First-principles data

The (11-20) surface plane of In4NP3 in #160 (6.1 Å thin film) was studied in r²SCAN, where its ionization potential (IP) equals 5.27 eV.

A two-dimensional (2D) nanosheet of InBr (indium(I) bromide) in #63 (number of layers: 1) was studied in SCAN, where its ionization potential (IP) equals 5.35 eV.

A (001) film of SnO2 (about 8 Å thick, with Hf for the outermost Sn) was studied in LDA, where its ionization potential (IP) equals 5.41 eV.

Within rev-vdW-DF2, a sheet of r-BN in R3m (1 layer) is found to have an ionization potential (IP) of 5.97 eV.

The (010) surface of Ge5SSe2Te2 in Cm (4.0 Å film) was studied in LDA, where its ionization potential (IP) equals 5.03 eV.

The (001) surface plane of titanium dioxide-II (9.8 Å thin film) was studied in PBE+U, where its ionization potential (IP) equals 6.66 eV. In the lab, TiO2 (P42/mnm) shows an ionisation energy of 7.57 eV (single crystal, (001) face, UPS work function plus XPS valence-band edge).

Within rSCAN, the (11-20) surface plane of ordered CdS0.5Te0.5 in #160 (8.9 Å thin film) is found to have an ionization potential (IP) of 5.88 eV.

A (11-20)-oriented slab of Ga2NAs (film thickness ~7 Å, plane indexed on the ordered lattice) was studied in LDA, where its ionization potential (IP) equals 5.17 eV.

Within PBEsol, the (0001) surface plane of Gd2O3 (gadolinia) in #167 (7.5 Å thin film) is found to have an ionization potential (IP) of 3.28 eV.

Within r²SCAN, a two-dimensional (2D) nanosheet of Hf2Zr2P4I3Cl (remark: doubtful) is found to have an ionization potential (IP) of 5.70 eV.

A sheet of CdI2-type MgI2 in P-3m1 (2 layers) was studied in PBE+D3(BJ), where its ionization potential (IP) equals 6.33 eV.

Within AM05, the (11-20) surface of MnZn4Se5 in R3m (4.1 Å film) is found to have an ionization potential (IP) of 5.25 eV.

The (001) surface plane of tetragonal γ-lithium aluminum oxide (7.8 Å thin film) was studied in PBE+D3, where its ionization potential (IP) equals 6.40 eV.

A two-dimensional (2D) nanosheet of PtSSe in #11 (2L) was studied in vdW-DF-cx, where its ionization potential (IP) equals 5.25 eV.

Within PBE, the (100) surface of AlGaAs2 in P-4m2 (6.1 Å film) is found to have an ionization potential (IP) of 5.18 eV.

The (100) surface of CdSb2 in Pna21 (17.0 Å film) was studied in r²SCAN, where its ionization potential (IP) equals 4.64 eV.

Within PBE, the (111) surface plane of vacancy-ordered double perovskite cesium tin(IV) chloride in #225 (12.4 Å thin film) is found to have an ionization potential (IP) of 6.85 eV.

The (100) surface plane of MgFeF4 in #65 (6.7 Å thin film) was studied in PBEsol, where its ionization potential (IP) equals 5.68 eV.

The (001) surface plane of Na2Be2O3 in #14 (4.9 Å thin film) was studied in PBEsol, where its ionization potential (IP) equals 4.73 eV.

Within r²SCAN, the (010) surface plane of monoclinic KO3Cl (11.2 Å thin film) is found to have an ionization potential (IP) of 6.95 eV.

The (100) surface plane of ordered Zr0.5Ti0.5O2 in #31 (7.8 Å thin film) was studied in PBE+U, where its ionization potential (IP) equals 7.08 eV.

A two-dimensional (2D) nanosheet of NaLiNb2Br12 in #7 (number of layers: 1) was studied in LDA, where its ionization potential (IP) equals 6.74 eV.

Within HSE06, a two-dimensional (2D) nanosheet of GeSb2Se2Te2 in #160 (number of layers: 1) (remark: doubtful) is found to have an ionization potential (IP) of 5.91 eV.

Within r²SCAN, the (010) surface plane of ordered NbAs0.5P0.5 in #7 (14.3 Å thin film) is found to have an ionization potential (IP) of 4.02 eV.

A (001)-oriented slab of Na2CuInP2 (film thickness ~7 Å) was studied in LDA, where its ionization potential (IP) equals 2.55 eV.

The (110) surface of Cd2V2O7 in C2/m (16.6 Å film) was studied in PBE, where its ionization potential (IP) equals 7.16 eV.

Within PBE, the (110) surface plane of ordered Cd0.5Zn0.5Sb2 in #22 (4.6 Å thin film) is found to have an ionization potential (IP) of 4.10 eV.

Within HSE06@PBE, the (10-10) surface of layered hexagonal AlN in P63/mmc (8.6 Å film) is found to have an ionization potential (IP) of 5.59 eV. In the lab, AlN (P63mc) shows an ionisation energy of 9.5 eV (air-exposed epitaxial film, unchanged after sputter and anneal, synchrotron ARUPS).

The (100) surface of HfO2 in P42/nmc (8.9 Å film) was studied in PBEsol, where its ionization potential (IP) equals 5.12 eV.

Within PBE, the (001) surface of perovskite BaZrS3 in Pnma (7.0 Å film) is found to have an ionization potential (IP) of 5.93 eV.

Within PBE, the (001) surface plane of rock-salt tin monoselenide (11.9 Å thin film) is found to have an ionization potential (IP) of 4.32 eV. Experiment gives SnSe (orthorhombic (GeS-type, Pnma)) an ionisation energy of 4.92 eV ((100) face, XPS secondary cut-off).

The (010) surface plane of BaPSe3 in #14 (8.1 Å thin film) was studied in PBE, where its ionization potential (IP) equals 4.32 eV.